When MnGa<sub>2</sub>S<sub>2</sub>Se<sub>2</sub> (P1, triclinic) is calculated with PBEsol, the aggregate shear-wave velocity V<sub>S</sub> is 2.213 km/s and the elastic-constant Debye temperature T<sub>D</sub> is 259.6 K.
When zinc aluminum tin nitride (ZnAl<sub>2</sub>SnN<sub>4</sub>) (Pm, monoclinic) is calculated with r²SCAN, the average of the 4 shortest interatomic distances from the Al site is 1.930 Å.
We ran PBEsol on LiBSe<sub>2</sub> (I-42d, tetragonal) (-1.5% [001] uniaxial strain, lateral dimensions fixed) and found that its directionally averaged hole effective mass (harmonic mean) is 0.359 m_0, its median energy of optical transitions is 5.786 eV, its E(ε) − E(0) is 1.108 meV atom⁻¹ and its longitudinal stress in uniaxial tension (+) or compression (−) is -0.989 GPa.
When C<sub>5</sub>FeO<sub>5</sub> (C2/c, monoclinic) (biaxially strained by +1.2% in the (100) plane) is calculated with r²SCAN+rVV10 (remark: doubtful), the directionally averaged hole effective mass (harmonic mean) is 6.179 m_0.
When potassium ytterbium bromide (KYbBr<sub>3</sub>) (Pm-3m, cubic) (biaxially strained by +0.75% in the (111) plane) is calculated with HSE06 (remark: 4f levels left out), the computed min. direct gap is 5.317 eV, the directionally averaged hole effective mass (harmonic mean) is 1.344 m_0, the E(ε) − E(0) is 0.368 meV atom⁻¹ and the average in-plane stress (tensile positive) is 0.224 GPa.
We ran SevenNet-l3i5 (machine-learned potential) on Mn<sub>2</sub>CuIn intermetallic (F-43m, cubic) and found that its isotropic shear modulus μ (Hill approximation) is 24.32 GPa, its Hill-averaged Young's modulus is 63.99 GPa, its single-crystal elastic constant C11 is 62.49 GPa, its single-crystal elastic constant C12 is 55.52 GPa, its single-crystal elastic constant C44 is 65.29 GPa and its Poisson's ratio (Voigt–Reuss–Hill average) is 0.316.
We ran OFR2 on bcc Fe (biaxially strained by +2% in the (110) plane) and found that its volume per atom is 11 Å³ per atom. Experimentally, unstrained Fe (Im-3m) has a volume of 11.78 Å³/atom (diffraction).
We ran PBEsol on YNiAl<sub>4</sub>Ga<sub>2</sub> intermetallic (R-3m, rhombohedral) and found that its volume per atom is 18 Å³ per atom.
When niobium cobalt phosphide (Nb<sub>4</sub>CoP) (P4/mcc, tetragonal) is calculated with PBEsol, the volume per atom is 15 Å³ per atom. When Nb4CoP (P4/mcc) is measured, the volume is 15.58 Å³/atom (diffraction).
When BaSrAl<sub>4</sub>O<sub>4</sub>Se<sub>4</sub> (C222, orthorhombic) is calculated with MACE-MPA-0 (machine-learned potential) (remark: without LO-TO splitting), the maximum zone-center phonon frequency (no LO-TO splitting) is 697 cm-1.
When C2H12F6N6Ti (C2/m) is calculated with rVV10, the formation energy per atom is -1.2 eV per atom.
We ran HSE06 on calcium lead telluride (CaPb<sub>2</sub>Te<sub>3</sub>) (Immm, orthorhombic) and found that its a is 4.582 Å, its unit cell dimension b is 6.475 Å, its unit-cell edge length c is 13.78 Å, its density ρ is 6.802 g/cm3 and its mean distance to the closest neighbouring atom is 3.223 Å.
When tetragonal rutile VO<sub>2</sub> (-2.4% uniaxial deformation along [110]) is calculated with PBEsol, the volume per atom is 9 Å³ per atom. Experimentally, unstrained VO2 (P42/mnm) has a volume of 9.77 Å³/atom (diffraction).
When pyrite PdSe<sub>2</sub> (at a pressure of 4 GPa) is calculated with WC, the computed band gap is 0.0 eV. In the lab, PdSe2 (layered pentagonal, Pbca) at ambient pressure shows a band gap of 0.49 eV (300 K, photoconductor spectral response).
We ran mBEEF on Fe<sub>3</sub>Ni<sub>2</sub> intermetallic (P-3m1, trigonal) (remark: doubtful: it includes the strain energy of another functional's geometry) and found that its formation energy per atom is 0.2 eV per atom.
When titanium iron nitride (TiFeN) (P4/nmm, tetragonal) is calculated with SCAN (remark: doubtful: it includes the strain energy of another functional's geometry), the formation energy per atom is -1.2 eV per atom.
When tin lead silicide (Sn<sub>5</sub>Pb<sub>4</sub>Si<sub>3</sub>) (P3m1, trigonal) (at a pressure of 0.5 GPa) is calculated with PET-OMat-S (machine-learned potential), the volume per atom is 34 Å³ per atom.
We ran r²SCAN on WCu<sub>2</sub>Zn intermetallic (P4/mmm, tetragonal) and found that its computed band gap is 0.0 eV.
When W2Ru5Co (Amm2) is calculated with PBEsol, the elastic-constant Debye temperature T<sub>D</sub> is 493.4 K.
When Mg<sub>3</sub>Y<sub>2</sub>Lu<sub>2</sub>Co<sub>2</sub> intermetallic (C2/m, monoclinic) (C2/m ordered phase, 42% dissimilar pairs) is calculated with PBEsol, the formation energy per atom is -0.2 eV per atom.
When molybdenum chromium silicide (Mo<sub>4</sub>CrSi<sub>3</sub>) (I4/mcm, tetragonal) (biaxially strained by -0.5% in the (100) plane) is calculated with r²SCAN, the near-Fermi-level density of states (DOS, window half-width ≈ 0.4 eV) is 0.647 states/eV per atom, the E(ε) − E(0) is 1.040 meV atom⁻¹ and the average in-plane stress (tensile positive) is -2.340 GPa.
When zirconium nitride (Zr<sub>4</sub>N) (Cmce, orthorhombic) is calculated with GAM, the computed band gap is 0.0 eV.
When manganese aluminum silicide (Mn<sub>3</sub>Al<sub>2</sub>Si) (Cmmm, orthorhombic) is calculated with PET-OMat-S (machine-learned potential), the formation energy per atom is -0.3 eV per atom.
When SnGe (Pmma) is calculated with BLYP, the B<sub>0</sub> is 35 GPa.